Computed values

crystal  symmetry  case  theory  remark  electron work function [eV]  measured
PtGa  -  (110)-oriented film, approximately 10 Å thick, with Ge on the outermost Ga sites  GGA-PBEsol  -  4.86  -
Cu  Fm-3m  (001) surface, 9.1 Å film  GGA-PBE  -  4.48  work function 4.6 eV (single crystal, (001) face)
(001)-oriented FeSi-type AuBe surface  -  7.0 Å thick  GGA-PBEsol  -  4.92  -
(001)-oriented Ru₂GeSi surface  P2₁  9.7 Å thick  GGA-PBE  -  4.53  -
RuCoSi4  C2/m  (110) surface, 10.7 Å film  GGA-PBE  -  4.83  -
NbSTe  R3m  two-dimensional structure, 1-layer  PBE+D3(BJ)  doubtful  4.89  -
(010)-oriented alpha-zirconium monosilicide surface  -  3.8 Å thick  DFT-LDA  -  4.11  -
WNb  Cmmm  (010) surface, 13.7 Å film  GGA-PBE  -  4.58  -
Bi  -  (0001) film, about 8 Å thick  PBE+SOC  doubtful  3.57  -
(112̄0)-oriented Sr₂Ag₂AsPb surface  P6̄m2  9.4 Å thick  revPBE+D3(BJ)  -  3.55  -
(010)-oriented ZrTa surface  Cmmm  9.5 Å thick  GGA-PBE  -  4.08  -
BiSbSe₃  -  bismuth-site manganese (MnBi) in a sheet, 25% Mn-doped  rSCAN  doubtful  5.82  -
(112̄0)-oriented 1H-CaAlSi surface  -  12.6 Å thick  GGA-PBE  -  4.13  -
(101̄0)-oriented MgZn2-type HfAl₂ surface  -  13.5 Å thick  GGA-PBEsol  -  3.97  -
ZrSi2  Cmcm  (001) surface, 5.5 Å film  AM05  -  4.06  ZrSi2 (Cmcm): work function 3.95 eV
In₂Al₂Se₃Te₃  -  tellurium-site bromine (BrTe) (next to 1 Al and 2 In) in a sheet, site fraction 1/6  GGA-PBE  -  4.83  -
(110)-oriented MoPt2-type VNi₂ surface  -  10.2 Å thick  optB86b-vdW  -  5.06  -
HfPdSi  Pnma  (010) surface, 7.7 Å film  GGA-PBEsol  -  4.48  -
(111)-oriented iron surface  Fm3̄m  3.9 Å thick  GGA-PBEsol  doubtful  5.19  Fe (Im-3m): work function 4.81 eV ((111) face)
(010)-oriented Ni₂PAs surface  C2/m  5.2 Å thick  GGA-PBEsol  -  4.96  -
Zr2NbC2N  P-3m1  (10-10) surface, 11.2 Å film  GGA-PBEsol  -  3.68  -
(101̄0)-oriented CoFe surface  R3̄m  5.0 Å thick  GGA-PBE  -  4.13  -
Pt2GeSi  Pmma  (100) surface, 9.9 Å film  WC  -  4.86  -
ScIn₃  -  (111)-oriented film, approximately 13 Å thick, with Al on the outermost In sites  GGA-PBEsol  -  4.21  -